First-principles data

In2BP3O12 (P63/m) / revTPSS / cell parameter a: 8.267 Å / unit-cell edge length c: 7.857 Å [experiment: a = 8.17, c = 7.737 Å (293 K, diffraction)]
monoclinic CdSiO3 / vdW-DF2 / cell parameter a: 7.131 Å / cell parameter along the b axis: 7.438 Å / unit-cell edge length c: 15.510 Å / β: 94.70 degrees [experiment: a = 6.946, b = 7.256, c = 15.07 Å (on the paper's own axes)]
Ba3GeS5 (Pnma) / SCAN / cell parameter a: 12.087 Å / cell parameter along the b axis: 9.588 Å / unit-cell edge length c: 8.655 Å [experiment: a = 12.053, b = 9.55, c = 8.598 Å (296 K, diffraction, on the paper's own axes)]
PrScO3 (Pnma) / DFT-PBE / cell parameter a: 5.842 Å / cell parameter along the b axis: 8.105 Å / unit-cell edge length c: 5.639 Å [experiment: a = 5.78, b = 8.025, c = 5.608 Å (298 K, diffraction, on the paper's own axes)]
2H graphite (C) / r2SCAN+rVV10 / cell parameter a: 2.455 Å / unit-cell edge length c: 6.679 Å [experiment: a = 2.461, c = 6.709 Å (graphite)]
wurtzite CdS (P63mc) / HSE06+D3 / cell parameter a: 4.114 Å / unit-cell edge length c: 6.692 Å [experiment: a = 4.135, c = 6.749 Å (wurtzite, 298 K)]
PbFCl-type BaClF / PBE+D3 / cell parameter a: 4.385 Å / unit-cell edge length c: 7.255 Å [experiment: a = 4.39, c = 7.23 Å (E0_1 type)]
TiB (Pnma) / RPBE / cell parameter a: 6.153 Å / cell parameter along the b axis: 3.071 Å / unit-cell edge length c: 4.598 Å [experiment: a = 6.12, b = 3.06, c = 4.56 Å (diffraction, on the paper's own axes)]
GdAlO3 perovskite (Pnma) / AM05 / cell parameter a: 5.318 Å / cell parameter along the b axis: 7.434 Å / unit-cell edge length c: 5.230 Å [experiment: a = 5.305, b = 7.449, c = 5.254 Å (295 K, diffraction, on the paper's own axes)]
Mg2GeSe4 (Pnma) / optB86b-vdW / cell parameter a: 13.495 Å / cell parameter along the b axis: 7.849 Å / unit-cell edge length c: 6.356 Å
ErAu2 (I4/mmm) / MS2 / cell parameter a: 3.643 Å / unit-cell edge length c: 8.866 Å [experiment: a = 3.662, c = 8.92 Å (diffraction)]
YbAl2 (Fd-3m) / r2SCAN+D3 / cell parameter a: 7.775 Å [experiment: a = 7.884 Å (powder XRD)]
α-Ti3AlC2 / DFT-PBE / cell parameter a: 3.079 Å / unit-cell edge length c: 18.660 Å [experiment: a = 3.07, c = 18.57 Å (MAX phase)]
BiCdO2Cl (P2_1/m) / LAK / cell parameter a: 6.259 Å / cell parameter along the b axis: 4.199 Å / unit-cell edge length c: 7.698 Å / β: 100.73 degrees [experiment: a = 7.588, b = 4.14, c = 6.059 Å (293 K, powder X-ray diffraction, on the paper's own axes)]
Ni3P (I-4) / DFT-PBE / cell parameter a: 8.961 Å / unit-cell edge length c: 4.384 Å [experiment: a = 8.954, c = 4.386 Å (tI32)]
Na7Co2O6 (C2/c) / r2SCAN+rVV10 / cell parameter a: 14.480 Å / cell parameter along the b axis: 5.681 Å / unit-cell edge length c: 10.459 Å / β: 105.45 degrees
forsterite (Mg2SiO4) (Pnma) / optB88-vdW / cell parameter a: 10.239 Å / cell parameter along the b axis: 6.007 Å / unit-cell edge length c: 4.785 Å [experiment: a = 10.201, b = 5.984, c = 4.755 Å (diffraction, on the paper's own axes)]
CoGa3 (P4_2/mnm) / optB88-vdW / cell parameter a: 6.265 Å / unit-cell edge length c: 6.501 Å [experiment: a = 6.26, c = 6.48 Å (CoGa3 type, tP16)]
TlAsS2 (P2_1/c) / BLYP (remark: it relaxed far from the starting structure) / cell parameter a: 6.659 Å / cell parameter along the b axis: 12.176 Å / unit-cell edge length c: 15.396 Å / β: 110.10 degrees
L12 NbRh3 / vdW-DF3-opt2 / cell parameter a: 3.868 Å [experiment: a = 3.865 Å (L1_2)]
HgF (I4/mmm) / RPBE / cell parameter a: 4.328 Å / unit-cell edge length c: 10.875 Å [experiment: a = 3.67, c = 10.9 Å (D3_1 type)]
monoclinic GaTe (C2/m) / r2SCANh / cell parameter a: 18.260 Å / cell parameter along the b axis: 4.090 Å / unit-cell edge length c: 10.820 Å / β: 107.77 degrees [experiment: a = 17.404, b = 4.077, c = 10.456 Å (on the paper's own axes)]
Cs2MgGe3Se8 (P2_12_12_1) / r2SCAN-L / cell parameter a: 7.723 Å / cell parameter along the b axis: 13.060 Å / unit-cell edge length c: 17.955 Å [experiment: a = 7.663, b = 12.724, c = 17.772 Å (293 K, diffraction, on the paper's own axes)]
AlBr3 (P2_1/c) / vdW-DF-cx / cell parameter a: 7.446 Å / cell parameter along the b axis: 7.052 Å / unit-cell edge length c: 10.199 Å / β: 96.56 degrees
KSb (P2_1/c) / HSE06+D3 / cell parameter a: 7.005 Å / cell parameter along the b axis: 6.778 Å / unit-cell edge length c: 13.079 Å / β: 115.53 degrees [experiment: a = 7.156, b = 6.917, c = 13.355 Å (diffraction, on the paper's own axes)]
half-Heusler LiZnP / BLYP / cell parameter a: 5.852 Å [experiment: a = 5.779 Å (experimental value quoted from Pearson's Handbook)]
beta-K3AlF6 / r2SCAN+D3 / cell parameter a: 13.184 Å / unit-cell edge length c: 8.527 Å
Li2PbGeS4 (I-42m) / BLYP / cell parameter a: 6.472 Å / unit-cell edge length c: 8.850 Å [experiment: a = 6.522, c = 7.76 Å]
defect chalcopyrite CdIn2Te4 (I-4) / r2SCANh / cell parameter a: 6.362 Å / unit-cell edge length c: 12.524 Å [experiment: a = 6.205, c = 12.4 Å (thiogallate)]
vacancy-ordered double perovskite Cs2TeI6 / BEEF-vdW / cell parameter a: 12.249 Å [experiment: a = 11.72 Å (cubic)]
skutterudite LaOs4Sb12 / r2SCAN+D3 / cell parameter a: 9.318 Å [experiment: a = 9.303 Å (X-ray diffraction)]
xenotime TbPO4 / SCAN / cell parameter a: 6.896 Å / unit-cell edge length c: 6.027 Å [experiment: a = 6.942, c = 6.064 Å (diffraction)]